At the SCAN level, tantalum iridium oxide (TaIrO4) (space group Pmn21) (remark: doubtful: the gap is so narrow that the bands may be crossed or inverted) shows a calculated bandgap energy of 0.02 eV.
According to CAM-B3LYP, Cd2Mn2SSe3 (space group P1) (+2.4% uniaxial strain along [001]) has a calculated bandgap energy of 4.91 eV.
According to HSE, CdSe2 (space group Fm-3m) has a calculated bandgap energy of 0.00 eV.
According to HSE, intermetallic Ta3Pd2 (space group I4/mmm) (+3% (100) biaxial strain) has a calculated bandgap energy of 0.00 eV.
At the WC level, calcium niobium vanadium oxide (CaNbVO6) (space group Cm) ([010]–[100] shear strain: +4.5%) shows a calculated bandgap energy of 2.53 eV.
At the MS2 level, manganese germanide (Mn2Ge) (space group P63/mmc) (+0.75% (0001) biaxial strain) shows a calculated bandgap energy of 0.00 eV.
At the rev-vdW-DF2 level, trigonal selenium (space group P3121) (remark: doubtful: it relaxed to a cell whose proportions differ from the given one's by over 8%) shows a calculated bandgap energy of 0.45 eV. As measured, Se (P3121) has a band gap of 1.8 eV (hexagonal selenium, quoted experimental value).
At the B3LYP level, Na2ZnGeTe4 (space group I-4) (same cell size and shape as Na2ZnSnTe4) shows a calculated bandgap energy of 2.23 eV.
At the r²SCAN level, Mg3InTe4 (space group Cmmm) shows a calculated bandgap energy of 0.00 eV.
At the GGA-PBEsol level, Cu2HgGeTe4 (space group Ama2) shows a calculated bandgap energy of 0.00 eV.
At the HSE level, low cristobalite (silica) shows a calculated bandgap energy of 7.34 eV. Experimentally, SiO2 (amorphous, fused silica) has a band gap of 8.7 eV.
At the HSE level, intermetallic Ni5In3 (space group Cmmm) (-1.6% (010) biaxial strain) shows a calculated bandgap energy of 0.00 eV.
At the AM05 level, tungsten nickel phosphide (WNiP) (space group P-62m) shows a calculated bandgap energy of 0.00 eV.
According to revTPSS, rubidium cobalt fluoride (space group P4/mmm) (remark: doubtful: so small a gap may close between the k-points) has a calculated bandgap energy of 0.05 eV.
According to HSE, wurtzite-derived beryllium silicon nitride (-1% (010) biaxial strain) has a calculated bandgap energy of 6.51 eV.
According to HSE06+D3(BJ), C8H4Cl2N2 (space group C2/c) (pressure: 4 GPa) has a calculated bandgap energy of 2.95 eV.
At the BEEF-vdW level, intermetallic Nb3MoRu2 (space group P4/mmm) (+2% (001) biaxial strain) shows a calculated bandgap energy of 0.00 eV.
According to r²SCAN+D4+SOC, C3HClTe3 (space group P21/c) (pressure: 4 GPa) has a calculated bandgap energy of 0.71 eV.
According to GFN1-xTB (tight binding), ordered WS1.5Se0.5 (space group R3m) (-2.4% (0001) biaxial strain) has a calculated bandgap energy of 1.38 eV.
At the GLLB-SC level, Zn4SnTe4Se (space group Cm) shows a calculated bandgap energy of 1.93 eV.
According to HSEsol, MgHg2SeTe2 (space group Immm) has a calculated bandgap energy of 0.00 eV.
At the GGA-PBEsol level, Mn6Ge2P (space group P-62m) (in the ferromagnetic phase) shows a calculated bandgap energy of 0.00 eV.
At the GGA-PBEsol level, Fe7GaN2 (space group P4/mmm) shows a calculated bandgap energy of 0.00 eV.
At the HSE level, Ba2CoPtN (space group P4/mmm) (at 4 GPa) shows a calculated bandgap energy of 0.00 eV.
At the PBEsol+U+SOC level, MnGe4Te5 (space group I4) (remark: not the ground state) shows a calculated bandgap energy of 0.00 eV.
At the HSE level, Hf4CO (space group Cmmm) shows a calculated bandgap energy of 0.00 eV.
At the r²SCAN level, Sr2Mn4Si3Ge (space group Amm2) (at 8 GPa) shows a calculated bandgap energy of 0.00 eV.
According to optB88-vdW, T′-lanthanum cuprate (space group I4/mmm) (+1.6% (100) biaxial strain) has a calculated bandgap energy of 0.00 eV.
According to HSE, Cd2GeSe4 (space group C2) has a calculated bandgap energy of 1.92 eV.
According to GGA-PBEsol, Cd3Sn2Se2Te3 (space group C2/m) (+0.75% (001) biaxial strain) has a calculated bandgap energy of 0.00 eV.
At the evGW0@r²SCAN level, W2CrSe4Te2 (space group P3m1) (pressure: 6 GPa) shows a calculated bandgap energy of 0.61 eV.
According to r²SCAN, InAl4As4Sb (space group R3m) (+0.5% (0001) biaxial strain) has a calculated bandgap energy of 1.00 eV.